Simulation summary

Calculations on FeCo4 [I4/m, no. 87] with BLYP yield a mean density of states in a window of roughly ±0.4 eV centred on EF of 1.104 states/eV per atom, a spin polarization near the Fermi level of -48.56 % and a highest spin moment of any atom of 2.493 μB.

With DFT-HSE06, we obtain for ZrTl3Cd3 [R3m, no. 160] (2 + 2 superlattice) a heat of formation of -0.02 eV/atom.

With DFT-r2SCAN, we obtain for BaSrAu2As2 [P-3m1, no. 164] (1 + 1 superlattice) a power reflection coefficient at 589 nm of 42.34 %, a refractive index at 589 nm of 4.019, an Im(ñ) at 589 nm of 1.641, a refractive index at 193 nm of 1.595 and an Im(ñ) at 193 nm of 1.486.

With DFT-PBEsol, we obtain for In2SeS [P4/mmm, no. 123] (3 + 3 superlattice) a mean density of states in a window of roughly ±0.4 eV centred on EF of 0.456 states/eV per atom.

Calculations on Hf2Zr2RuRh3 [Cm] (2 + 2 superlattice) with PET-OMat-S (machine-learned potential) yield a polycrystalline shear modulus in the Voigt-Reuss-Hill approximation of 58.03 GPa, an isotropic Young's modulus in the Voigt–Reuss–Hill (VRH) scheme of 156.5 GPa, a Poisson's ratio (Hill) of 0.348, a longitudinal sound velocity vl (polycrystalline) of 4.760 km/s, a vt (polycrystal) of 2.297 km/s and a Debye temperature from elastic wave velocities of 293.8 K.

With DFT-PBEsol, we obtain for Heusler FeCo2Ge a heat of formation of -0.18 eV/atom. As measured, it has a formation enthalpy of -46.39 kJ/mol (powder, 298 K, high-temperature direct synthesis calorimetry).

With OFR2, we obtain for Na2NiCuAs2 [P-6m2] a heat of formation of -0.24 eV/atom.

With PET-OMAD-S (machine-learned potential), we obtain for Mg2Au4AlGa [P-3m1] (1 + 1 superlattice) a Debye temperature from elastic wave velocities of 243.8 K.

With DFT-PBEsol, we obtain for MgCdSc4O2 [R-3m, no. 166] (2 + 2 superlattice) a mean atomic volume of 16.5 A^3/atom.

Calculations on NiPtO4 [P-3m1] (2 + 2 superlattice) with r2SCAN+rVV10 yield a directionally averaged hole effective mass (harmonic mean) of 2.419 m₀.

Calculations on Nb5RuSiGe [Pmm2, no. 25] (1 + 1 superlattice) with DFT-HSE06 yield a heat of formation of -0.54 eV/atom.

Calculations on V2InC [P6_3/mmc, no. 194] with DFT-PBEsol yield a mean density of states in a window of roughly ±0.4 eV centred on EF of 0.665 states/eV per atom.

Calculations on Fe3CuBi2Sb2Te4 [Pm, no. 6] (1 + 1 superlattice) with PBEsol+DMFT (remark: not the ground state) yield a computed energy band gap of 0.00 eV.

Calculations on WGe2 [I4/mmm] with PET-OMat-S (machine-learned potential) yield a mean atomic volume of 15.4 A^3/atom.

With DFT-PBEsol, we obtain for Mg2SnSiN4 [Cm, no. 8] (1 + 1 superlattice) an electron band mass of 0.23 m₀.

With r2SCAN+rVV10, we obtain for ZrTiSeTe3 [Pm, no. 6] a mean density of states in a window of roughly ±0.4 eV centred on EF of 0.362 states/eV per atom.

Calculations on Ca2Pt2Cd [Immm] with DFT-PBEsol yield a mean atomic volume of 21.8 A^3/atom.

Calculations on cubic BAs [F-43m] with DFT (LDA) yield a directionally averaged hole effective mass (harmonic mean) of 0.233 m₀ and a median of the optical transition energies of 5.612 eV.

With PET-OMAD-S (machine-learned potential), we obtain for AlInB4 [Pmma, no. 51] (2 + 2 superlattice) a mean atomic volume of 10.1 A^3/atom.

Calculations on CaMgPb2P4 [I-4, no. 82] (1 + 1 superlattice) with TASK yield a directionally averaged hole effective mass (harmonic mean) of 0.486 m₀.

Calculations on orthorhombic TiNiSi [Pnma] with DFT-PBEsol yield a heat of formation of -0.92 eV/atom.

Calculations on TaNbS4 [P3m1, no. 156] (4 + 4 superlattice) with r2SCAN+D3(BJ) yield a mean density of states in a window of roughly ±0.4 eV centred on EF of 0.540 states/eV per atom.

Calculations on K2Ga2O2TeS [Pmm2, no. 25] (2 + 2 superlattice) with DFT-r2SCAN yield a mean atomic volume of 23.0 A^3/atom.

Calculations on SrCdBiH [P4/nmm, no. 129] with DFT-r2SCAN yield an electron band mass of 0.19 m₀.